{"compound": "Hf2Ti4SiGeO16", "space_group": "I222", "method": "MACE-MPA-0 (machine-learned potential)", "volume [Å^3/atom]": 12}
{"compound": "alpha-quartz GeO2", "space_group": "P3_121", "method": "PBE", "volume [Å^3/atom]": 14, "experiment": "volume = 13.54 Å³/atom (298 K, diffraction)"}
{"compound": "rocksalt ZnO", "space_group": "Fm-3m", "method": "PBEsol+D3(BJ)", "volume [Å^3/atom]": 9, "experiment": "ZnO (P63mc): volume = 11.90 Å³/atom (293 K, diffraction)"}
{"compound": "TaSiC2", "space_group": "P63mc", "method": "PBEsol", "volume [Å^3/atom]": 12}